Compound, Symmetry, Case, experimental value, Theory, Remark, Result
hafnium manganese boride HfMnB₄, "Cmmm, No. 65", (131)-oriented surface, -, DFT (r2SCAN), -, E_surf 2.35 J/m2
Nb₂Ni intermetallic, "P4₂/mnm, No. 136", (100)-oriented surface, -, DFT (r2SCAN), -, E_surf 2.66 J/m2
chalcopyrite CdSiAs₂, "I-42d, No. 122", "start: r²SCAN, carriers: holes", -, "G0W0 from r2SCAN, with spin-orbit coupling where it matters, at 300 K", -, valence-band density of states mass from G₀W₀ 0.29 m_0
Ni4Be5Si2, P-3m1, -, -, DFT-PBEsol, -, cell volume per atom 9.7 Å³ per atom
ScNi2Si, P63/mmc, -, -, linear response in r2SCAN, -, electron-phonon coupling constant 0.28
Mn₄Sb₂S₇, "P-1, No. 2", -, -, r2SCAN+rVV10, -, theoretical VBM–CBM gap 1.04 eV
molybdenum sulfide MoS₂, "P6₃/mmc, No. 194", carriers: holes, -, "PBEsol, with HSE06's band energies", -, acoustic scattering fraction of the p-type resistivity ρ_ac/ρ (nearest 5%) 80 %; hole DOS effective mass from the HSE06 band structure 0.63 m_0
titanium gallium carbide Ti₂GaC, "R-3m, No. 166", -, -, DFT-PBEsol, -, crystal density 5.53 g cm⁻³; decomposition energy ΔE_d (compound minus competing phases) 31 meV/atom; D(E_F) 0.34 per eV per atom
3R-TaS₂, -, "wavelength: 633, thickness: 10", -, DFT (r2SCAN), -, reflectivity difference ΔR between polarisations at λ = 633 nm 7 points
ruthenium beryllium aluminum boride RuBe₃AlB, "R3m, No. 160", -, -, r2SCAN+rVV10, -, cell volume per atom 8.9 Å³ per atom
Ba2YNbO6, Fm-3m, "gap: HSE06, wavelength: 193, period: 100, width: 30, height: 150", -, "r2SCAN with the gap of HSE06, with independent particles", -, "n (film, λ = 193 nm) 2.31; imaginary part of the film's refractive index at 193 nm 1.21"
KOCN, "R3m, No. 160", -, -, hybrid DFT (HSE06), -, theoretical VBM–CBM gap 5.80 eV
NaCl-type ScSe, -, -, -, DFT (r2SCAN), -, enthalpy of formation -1.80 eV per atom
copper zinc nickel oxide Cu₂ZnNiO₄, "P4₁22, No. 91", -, -, HSEsol, -, maximum local moment m_max 1.66 μ_B; spontaneous magnetization 0.00 T; magnetic energy difference ΔE = E_other − E_FM (lowest-energy other order) -64 meV per magnetic atom
titanium vanadium oxide TiVO₄, "Pc, No. 7", "double counting: following, bands: r2scan, kelvin: 600, wavelength: 633", -, r2SCAN+DMFT at 600 K with no U on the anions, -, DMFT-calculated reflectivity R at λ = 633 nm 21 %; DMFT-calculated linear absorption coefficient for 633 nm light 4.2 per μm; E(α = 5 μm⁻¹) in DMFT (insulator) 0.9 eV; DMFT-calculated solar absorptivity of the insulator at a film thickness of 200 nm 60 %
Al4CO4, Cmc21, (021) surface, -, DFT (r2SCAN), may be polar, E_surf 1.90 J/m2
gallium phosphide GaP, "P4₂/mnm, No. 136", -, "GaP (F-43m): shear modulus = 55.3 GPa (isotropic average of measured elastic constants), Young's modulus = 140 GPa", DFT (r2SCAN), -, G-modulus 40 GPa; elastic modulus 104 GPa
NaBiTeSe, "R3m, No. 160", "temperature: 900, bands: hse06, carriers: holes, doping: 19", -, "AMSET without the carriers' screening of phonons (r2SCAN's bands fitted to HSE06's, with spin-orbit coupling)", -, "thermoelectric power from AMSET for 10¹⁹ holes/cm³ at 900 K 583 uV/K; peak thermoelectric power factor (PF) for holes calculated with AMSET at 900 K 14.8 μW/(cm K²); peak thermoelectric power factor (PF) for holes along the most favorable axis calculated with AMSET at 900 K 18.1 μW/(cm K²); best-to-worst-axis S²σ ratio at 900 K from AMSET, at the hole concentration that maximises the best-axis S²σ 2.2; maximum p-type thermoelectric figure of merit at 900 K (assumed κ_L) 0.95"
WTe₃O₉, "P31c, No. 159", -, -, r2SCAN+rVV10, -, crystal density 6.59 g cm⁻³; decomposition energy ΔE_d (compound minus competing phases) 22 meV/atom; cohesive energy (E_coh) 4.65 eV per atom
lanthanum iron silicide LaFeSi₃, "I4mm, No. 107", -, -, linear response in r2SCAN, -, electron-phonon coupling constant 0.34
GaGeAs, "P3m1, No. 156", -, -, hybrid DFT (HSE06), -, theoretical VBM–CBM gap 0.87 eV
PbYBiZrO6, P-1, -, -, r2SCAN+rVV10, -, cell volume per atom 15.4 Å³ per atom
MgHgAuAlO₄, "P2/m, No. 10", -, -, "an independent-particle absorption spectrum (r2SCAN, shifted to HSE06's gap)", -, theoretical absorption onset offset E_onset − E_g 0.22 eV; birefringence at a wavelength of 589 nm 0.517; index of refraction at 589 nm 2.85
Zr₂AsTe₂, "R-3m, No. 166", -, -, r2SCAN+D4, -, enthalpy of formation -1.19 eV per atom
titanium bromide TiBr₂, "P6₃/mmc, No. 194", -, -, r2SCAN+D4, -, maximum local moment m_max 1.13 μ_B; spontaneous magnetization 0.00 T; magnetic energy difference ΔE = E_other − E_FM (lowest-energy other order) -80 meV per magnetic atom
CsAgCdTe2, Pnma, (011) surface, -, r2SCAN+rVV10, -, E_surf 0.41 J/m2
lanthanum gadolinium oxide LaGdO₃, "Pnma, No. 62", -, -, DFT (r2SCAN), -, theoretical E_g (direct) 4.75 eV
HgAs2, P63/mmc, -, -, optB86b-vdW, -, cell volume per atom 26.3 Å³ per atom
ZnInPS, "R3m, No. 160", -, -, DFT (r2SCAN), -, cell volume per atom 22.9 Å³ per atom
half-Heusler HfIrBi(100) surface, -, -, -, r2SCAN+rVV10, -, E_surf 1.93 J/m2
tetragonal chalcocite (Cu₂S), -, "temperature: 600, carriers: holes, doping: 19", -, DFT (r2SCAN), -, "best-to-worst-axis S²σ ratio at 600 K from AMSET, at the hole concentration that maximises the best-axis S²σ 5.1; maximum p-type thermoelectric figure of merit at 600 K (assumed κ_L) 1.03; hole deformation potential Ξ_h 2.6 eV; electronic dielectric constant supplied to AMSET 11.7; zero-frequency dielectric constant ε(0) given to AMSET 14.3; effective polar phonon frequency in energy units 26 meV"
Si₃C₄P, "P-43m, No. 215", -, -, time-dependent LDA, -, main peak position of the TDDFT energy-loss function 23.2 eV